Simulation summary

PET-OMat-S (machine-learned potential) run on Fe4 Ga4 Hf1 Ir4 Ti2 Zr1 (I-42m) finished: V/N = 14.2 Å³ per atom
r²SCAN run on Ni3 Pt1 Si3 Ti1 (Cmm2) finished: V/N = 12.5 Å³ per atom
HSE run on C16 Ca3 Mg5 (Fmmm) finished: V/N = 14.5 Å³ per atom
GGA-PBEsol run on Ag1 Ca1 Pd1 Si2 (I-4m2) finished: V/N = 17.7 Å³ per atom
PET-OMAD-S (machine-learned potential) run on Mg1 Te2 Zn1 (Pna21) finished: V/N = 30.6 Å³ per atom
PET-OMat-S (machine-learned potential) run on C1 S5 Y5 (C2/m) finished: V/N = 22.1 Å³ per atom
GGA-PBEsol run on Al1 O3 Pr1 (Pm-3m) finished: V/N = 10.4 Å³ per atom [measured: Al1 O3 Pr1 (R-3c): volume 10.78 Å³/atom (diffraction)]
r²SCAN+D4 run on Li1 Na1 O2 (P63/mmc) finished: V/N = 10.0 Å³ per atom
GGA-PBEsol run on MgSbTe2Br (C2/m) finished: V/N = 30.6 Å³ per atom
GGA-PBEsol run on Ag2 Cu4 Pt1 (R3m) finished: V/N = 13.6 Å³ per atom
PET-OMat-S+D3(BJ) (machine-learned potential) run on La2 Te3 (Fddd) finished: V/N = 39.5 Å³ per atom
GGA-PBEsol run on NaCl-type PuSb finished: V/N = 28.9 Å³ per atom [measured: volume 30.39 Å³/atom (diffraction)]
PET-MAD-S 1.6 (machine-learned potential) run on Ag4 Au1 Bi1 Sb1 Sn1 (I212121) finished: V/N = 21.3 Å³ per atom
r²SCAN run on Fe1 Ni4 Pd1 (C2/m) finished: V/N = 11.5 Å³ per atom
r²SCAN run on Nb1 Ta4 Te4 (I4/m) (remark: doubtful: it relaxed to a cell whose proportions differ from the given one's by over 8%) finished: V/N = 23.7 Å³ per atom
GGA-PBEsol run on Ag2 Cu1 Li3 (Amm2) finished: V/N = 14.8 Å³ per atom
r²SCAN run on Cd2 Mg2 S3 Se1 (P4/mmm) finished: V/N = 19.8 Å³ per atom
r²SCAN run on Cd8 Mg2 S1 Se1 Te8 (P1) finished: V/N = 33.1 Å³ per atom
r²SCAN run on Ba4 La1 O5 (I4) finished: V/N = 20.3 Å³ per atom
rev-vdW-DF2 run on InGa5TeSe2S3 (Cm) finished: V/N = 25.3 Å³ per atom
PET-MAD-S 1.6 (machine-learned potential) run on LuPt5As (P4/mmm) finished: V/N = 16.8 Å³ per atom
r²SCAN run on Ni2 P2 Tm1 (I4/mmm) finished: V/N = 13.7 Å³ per atom
GGA-PBEsol run on Ag2 Ge1 S4 Zn1 (Pmn21) finished: V/N = 20.8 Å³ per atom
PET-MAD-S 1.6+D3(BJ) (machine-learned potential) run on Cd2 Ge1 P4 Pb1 (I-4) finished: V/N = 24.3 Å³ per atom